Boltzmann equation in r2SCAN+U+rVV10 predicts that calcite-type VBO3 (R-3c) has a wave-like tunneling fraction of the lattice thermal conductivity at 300 K from the Boltzmann transport equation with r2SCAN+U of 0.85 % and a r2SCAN+U BTE mode-averaged phonon linewidth normalized by frequency at 300 K of 0.56 %.
DFT-r2SCAN gives orthorhombic Zr3TlN (Cmcm, orthorhombic) a formation enthalpy of -0.97 eV/atom.
r2SCAN, for the best-conducting or the mean polarisation gives orthorhombic Y4CoCu3 (Pmm2, orthorhombic) (remark: above a zero of ε1 at 2.80 eV that is too damped to count) a lowest plasmon energy (best-conducting or mean polarization) of 12.54 eV.
DFT-r2SCAN gives cubic TiNbTc2 (Fm-3m, cubic) a r2SCAN electron-phonon resistivity at 300 K in the lowest-resistivity direction, including any SOC correction of 10.10 micro-ohm cm.
DFT-r2SCAN predicts that CaSmGa4 (F-43m) (remark: 4f moments left out) has a net spin moment of 0.00 μ_B/atom.
r2SCAN+U gives NH4Cu(HSeO3)2Cl (Pnma) a net spin moment of 0.00 μ_B/atom.
Eliashberg theory (on r2SCAN's linear response, with PBEsol's spin-orbit correction) gives orthorhombic La2Sn5 (Cmmm, orthorhombic) a Sommerfeld coefficient γ (r2SCAN, SOC-corrected where applicable) of 7.86 mJ/(mol K²), an anisotropic Eliashberg T_c (r2SCAN, with any spin-orbit correction) of 0.5 K, a r2SCAN electron-phonon coupling constant λ including any spin-orbit correction of 0.48, a T_c (iso. Eliashberg, r2SCAN, incl. any SOC correction) of 0.4 K, a London magnetic penetration depth of the defect-free crystal (r2SCAN plus any SOC correction) of 83 nm and a clean-limit coherence length (r2SCAN, with any SOC correction) of 1141 nm.
r2SCANh predicts that LuTiTaO6 (P21/c) has a high-frequency dielectric constant ε_∞ of 4.61, a lowest zone-center optical phonon frequency of 66 cm^-1 and a highest phonon frequency at Γ with the non-analytical term correction of 878 cm^-1.
DFT-r2SCAN predicts that a (111) slab of cubic Mg2Ir6B (Fm-3m, cubic) has a vacuum work function of 4.92 eV.
r2SCAN+rVV10 predicts that monoclinic Na2CdGe2S6 (Cc, monoclinic) has a net spin moment of 0.00 μ_B/atom.
DFT-r2SCAN predicts that rhombohedral ZrTa3C4 (R-3m, rhombohedral) has a mass per unit volume of 12.28 g cm⁻³, a cohesive energy per atom of 8.29 eV/atom and a N(E_F) of 0.276 per eV per atom.
DFT-HSE06 gives Ba2Sc2O5 (Ima2) (temperature: 300) a HSE06 BTE lattice thermal conductivity κ_L in the best-conducting direction at 300 K of 3.44 W/(m K), a directionally averaged lattice thermal conductivity κ_L of the isotopically pure crystal at 300 K from the HSE06 phonon BTE of 2.92 W/(m K), a four-phonon scattering fraction for heat-carrying phonons at 300 K (BTE, HSE06) of 10.8 %, a κ-weighted median phonon MFP (HSE06, BTE, 300 K) of 45.7 nm, a lattice thermal conductivity along the a axis at 300 K from the Boltzmann transport equation with HSE06 of 2.51 W/(m K) and a BTE-calculated LTC along the b axis at 300 K using HSE06 of 2.81 W/(m K).
Boltzmann equation in r2SCAN+rVV10 gives monoclinic InSbSe (Pm, monoclinic) a ratio of coherence conductivity κ_c to total lattice thermal conductivity κ_L at 300 K (BTE with the r2SCAN functional) of 0.87 %, a κ_L,max/κ_L,min at 300 K (r2SCAN, BTE) of 8.04, a lattice thermal conductivity along the least conductive direction at 300 K (dispersion-corrected r2SCAN) of 0.874 W/(m K), a mean relative phonon linewidth at 300 K (dispersion-corrected r2SCAN) of 0.9 % and an orientation-averaged phonon thermal conductivity at 300 K from r²SCAN Boltzmann transport calculations of 3.30 W/(m K).
first-order quasi-harmonic phonons in HSE06 (with r2SCAN's k-mesh correction) predicts that C15 SrPd2 has a V(300 K) from first-order QHA with HSE06 of 20.75 Å^3/atom and a degree of cancellation of the positive part of the thermal expansion by negative-γ phonon modes at 300 K with the HSE06 hybrid functional of 0.00 %. In experiments on it, the volume is 19.97 Å³/atom (diffraction).
Boltzmann equation in r2SCAN, with Te's mass set to 32 predicts that cubic Ca4Al6O12Te (I-43m, cubic) (temperature: 300, mass of: Te, mass: 32.0) has a mean relative phonon linewidth at 300 K (BTE, r2SCAN, one element's mass changed) of 2.90 %, a coherence fraction κ_C/(κ_P + κ_C) at 300 K from r2SCAN BTE calculations with one element's mass modified of 19.00 %, a 4-phonon to total scattering rate ratio τ_4ph⁻¹/τ_tot⁻¹ for heat-carrying modes with one element's mass rescaled (phonon BTE, r2SCAN, 300 K) of 17.0 % and a mean free path Λ_50 at which the normalized cumulative κ_lat reaches 0.5 (r²SCAN BTE, one element's mass modified, T = 300 K) of 7.8 nm.
DFT-r2SCAN gives rhombohedral NaTi8O13 (R-3, rhombohedral) a mass per unit volume of 4.25 g cm⁻³, an energy above the convex hull of competing phases of 25 meV per atom, a cohesive energy per atom of 6.53 eV/atom and a N(E_F) of 0.36 per eV per atom.
Boltzmann equation in r2SCAN+rVV10 predicts that monoclinic CuBeGaSe3 (Cm, monoclinic) has a ratio of coherence conductivity κ_c to total lattice thermal conductivity κ_L at 300 K (BTE with the r2SCAN functional) of 0.54 %, a κ_L,max/κ_L,min at 300 K (r2SCAN, BTE) of 1.29, a worst-direction phonon thermal conductivity k_ph at 300 K (Boltzmann transport, r2SCAN) of 10.14 W/(m K), a ⟨Γ/ω⟩ (phonon BTE, r2SCAN, 300 K) of 1.12 % and an orientation-averaged phonon thermal conductivity at 300 K from r²SCAN Boltzmann transport calculations of 11.59 W/(m K).
TASK predicts that CdInSbSe (R3m) has a calculated min. direct gap minus E_g (TASK mGGA) of 0.00 eV.
DFT-r2SCAN gives Ba2CaCu2HgO6 (P4/mmm) a mean atomic volume of 16.0 Å^3/atom.
DFT-r2SCAN gives hexagonal Ti3SnN2 (P63/mmc, hexagonal) a shear modulus μ of 103 GPa and an E-modulus of 260 GPa.
harmonic phonons (r2SCAN, with PBEsol's Born charges) gives hexagonal GdZn3N3 (P63/mmc, hexagonal) a phonon zero-point energy computed with the r2SCAN functional of 53.4 meV per atom, an ω_max (r2SCAN) of 635 cm^-1, a lowest wavenumber of the cell-doubling phonons calculated with r2SCAN (negative if imaginary) of 29 cm^-1, an upper-to-lower edge frequency ratio of the lowest phonon band gap (r2SCAN, 1 if no gap) of 1.03 and a volumetric heat capacity at 298 K in the harmonic approximation (r2SCAN) of 2.741 MJ/(m³·K).
HSE06+D3 gives Nd3AlS6 (Cmc21) a formation enthalpy of -2.12 eV/atom.
r2SCAN+rVV10 gives orthorhombic Cd3MnTe4 (Pmm2, orthorhombic) a largest atom-resolved magnetic moment of 4.36 μ_B, a saturation magnetisation μ_0M_s of 0.00 T and a magnetic energy difference ΔE = E_other − E_FM (lowest-energy other order) of -29 meV per magnetic atom.
r2SCAN+rVV10 gives orthorhombic K2SrMgSb2 (Pmc21, orthorhombic) a mean atomic volume of 33.3 Å^3/atom.
r2SCAN+rVV10 gives trigonal As3TeSe2 (P-3m1, trigonal) a shear modulus μ of 25 GPa and an E-modulus of 62 GPa.
DFT-r2SCAN gives SrPt2 (Fd-3m) a formation enthalpy of -0.95 eV/atom.
Boltzmann equation in r2SCAN gives monoclinic Ga8O5(BO4)(BO3)3 (Cm, monoclinic) a ratio of coherence conductivity κ_c to total lattice thermal conductivity κ_L at 300 K (BTE with the r2SCAN functional) of 7.95 %, a κ_L,max/κ_L,min at 300 K (r2SCAN, BTE) of 1.82, a worst-direction phonon thermal conductivity k_ph at 300 K (Boltzmann transport, r2SCAN) of 3.98 W/(m K), a ⟨Γ/ω⟩ (phonon BTE, r2SCAN, 300 K) of 1.55 % and an orientation-averaged phonon thermal conductivity at 300 K from r²SCAN Boltzmann transport calculations of 5.33 W/(m K).
DFT-r2SCAN gives the (100) surface of Cu2ZnGeTe2S2 (C2) a surface energy per unit area of 0.37 J/m^2.
DFT-r2SCAN gives a (001) slab of monoclinic Sc8Se3S4 (C2/m, monoclinic) a surface energy per unit area of 0.63 J/m^2.
DFT-r2SCAN gives LaCu2Sb2 (Cmcm) a formation enthalpy of -0.61 eV/atom.
DFT-r2SCAN predicts that orthorhombic LiZnGe (Imm2, orthorhombic) has a mean atomic volume of 16.4 Å^3/atom. Experiment gives LiZnGe (P-6m2) a volume of 16.49 Å³/atom (diffraction).
r2SCAN+U gives monoclinic CaFeF5 (P21/c, monoclinic) a calculated lowest direct bandgap of 3.77 eV.